{"formula": "SrPbHf2O6", "sg": "P4/mmm, tetragonal", "xc": "r2SCAN", "volume [Å³ per atom]": 13.9}
{"formula": "Rb2VGe3O9", "sg": "P6_3/m, hexagonal", "xc": "PBE+U", "volume [Å³ per atom]": 15.3}
{"formula": "Ga4As3P", "sg": "P-43m", "xc": "WC", "volume [Å³ per atom]": 22.6}
{"formula": "Mg2Cd3O5", "sg": "Imm2, orthorhombic", "xc": "PBEsol", "volume [Å³ per atom]": 14.4}
{"formula": "moissanite-6H (SiC)", "case": "relaxed from P63mc", "xc": "PET-MAD-S 1.6+D3(BJ) (machine-learned potential)", "volume [Å³ per atom]": 10.2, "measured": "volume 10.36 Å³/atom (6-layer polytype, diffraction)"}
{"formula": "KCaI3", "sg": "P4/mbm, tetragonal", "xc": "PW91", "volume [Å³ per atom]": 44.7}
{"formula": "SrIn2Al2", "sg": "Imm2", "xc": "SevenNet-l3i5 (machine-learned potential)", "volume [Å³ per atom]": 25.8}
{"formula": "GaP2N3", "sg": "Cmcm", "xc": "rev-vdW-DF2", "volume [Å³ per atom]": 11.4}
{"formula": "LiC", "sg": "Immm, orthorhombic", "case": "+1% biaxial strain parallel to (001)", "xc": "MACE-MPA-0 (machine-learned potential)", "volume [Å³ per atom]": 11.8, "measured": "unstrained LiC (Immm): volume 11.99 Å³/atom (diffraction)"}
{"formula": "Hf2CSi", "sg": "R-3m, rhombohedral", "xc": "PBE", "volume [Å³ per atom]": 15.6}
{"formula": "epsilon-TiH2", "sg": "I4/mmm, tetragonal", "case": "-0.5% biaxial strain parallel to (110)", "xc": "LDA", "volume [Å³ per atom]": 6.8, "measured": "unstrained TiH2 (I4/mmm): volume 7.25 Å³/atom (diffraction)"}
{"formula": "Co6ZrPtGe5", "sg": "P-6m2", "xc": "PET-OMat-S (machine-learned potential)", "volume [Å³ per atom]": 13.4}
{"formula": "LaMn2Ge2", "sg": "I4/mmm, tetragonal", "case": "ferromagnetic (110) planes stacked antiferromagnetically", "xc": "PBEsol", "volume [Å³ per atom]": 17.6}
{"formula": "Ba2FeTaO6", "sg": "P4/mmm, tetragonal", "xc": "SevenNet-l3i5 (machine-learned potential)", "volume [Å³ per atom]": 13.9}
{"formula": "spinel ZnIn2O4", "sg": "Fd-3m", "case": "+2.4% uniaxial strain along [001]", "xc": "PBE", "volume [Å³ per atom]": 13.4}
{"formula": "Li2CdSnPb2", "sg": "R3m, rhombohedral", "xc": "PBE", "volume [Å³ per atom]": 25.5}
{"formula": "Na2SiO3", "sg": "Cmc2_1, orthorhombic", "case": "-1.2% biaxial strain parallel to (010)", "xc": "PBEsol", "volume [Å³ per atom]": 12.7, "measured": "unstrained Na2SiO3 (Cmc21): volume 12.58 Å³/atom (diffraction)"}
{"formula": "Hf2SnSiO8", "sg": "P-1, triclinic", "case": "-1% biaxial strain parallel to (010)", "xc": "PET-OMat-S+D3(BJ) (machine-learned potential)", "volume [Å³ per atom]": 11.1}
{"formula": "cubic PbTiO3", "sg": "Pm-3m, cubic", "xc": "WC", "volume [Å³ per atom]": 12.1, "measured": "PbTiO3 (P4mm): volume 12.66 Å³/atom (90 K, diffraction)"}
{"formula": "ScTaO4", "sg": "Cmmm, orthorhombic", "xc": "MACE-MPA-0+D3(BJ) (machine-learned potential)", "volume [Å³ per atom]": 12.0}
{"formula": "Ti2MoN3", "sg": "P-3m1, trigonal", "xc": "r2SCAN", "volume [Å³ per atom]": 9.7}
{"formula": "In3P2Sb", "sg": "P3m1", "case": "+2% biaxial strain in the (0001) plane", "xc": "PET-OMAD-S (machine-learned potential)", "volume [Å³ per atom]": 29.0}
{"formula": "Pb2HfTiO6", "sg": "P4/mmm, tetragonal", "xc": "WC", "volume [Å³ per atom]": 13.1}
{"formula": "Sn2AsBr", "sg": "Pmn21", "case": "-1% biaxial strain in the (010) plane", "xc": "rev-vdW-DF2", "volume [Å³ per atom]": 28.9}